Computed values

At the PBE+D3 level, ordered GaAs₀.₂₅Sb₀.₇₅ [#38] (remark: doubtful: it includes the strain energy of another functional's geometry) shows a formation enthalpy of -0.20 eV per atom.
At the PET-MAD-S 1.6 (machine-learned potential) level, zinc-blende GaBi [F-43m] (remark: without LO-TO splitting) shows a highest-frequency Γ mode without LO–TO splitting of 186 cm^-1.
At the GGA-PBEsol level, sphalerite (ZnS) (biaxial ε∥ = +0.75%, (110) plane) shows an average volume per atom of 19.4 Å3/atom. Measurements on unstrained ZnS (F-43m) find a volume of 20.51 Å³/atom (diffraction).
According to GGA-PBEsol, Y₃ScGa₂N₆ [#47] (constrained to the Y₃ScIn₂N₆ lattice) has a calculated electronic band gap of 0.00 eV.
At the GGA-PBE level, an ultrathin sheet of BiSbTe₃ shows an IP of 5.11 eV.
According to MACE-MPA-0 (machine-learned potential), ScTiPt₂ [#38] has a formation enthalpy of -1.03 eV per atom.
At the PBE+U level, FeCr₂O₅ [#38] shows an average volume per atom of 11.5 Å3/atom.
According to GGA-PBEsol, rock-salt RbCl [Fm-3m] (+3% biaxial strain in the (001) plane) has an average volume per atom of 36.9 Å3/atom. In experiments on unstrained RbCl (Fm-3m), the volume is 35.60 Å³/atom (diffraction).
At the revTPSS level, a sheet of GeBi2Te4 shows a conduction band minimum below the vacuum level of 4.18 eV.
According to GGA-PBE, YGaAlN₃ [#44] has an average volume per atom of 11.2 Å3/atom.
According to rev-vdW-DF2, Sr2TiSnO6 [P4/mmm] (P4/mmm order with 67% unlike pairs) (remark: doubtful: it includes the strain energy of another functional's geometry) has an energy per atom referenced to the Fm3̄m atomic arrangement of 9.836 meV/atom.
At the GGA-PBEsol level, Cd₂BVO₆ [#146] shows an electron effective mass m* of 1.06 mₑ.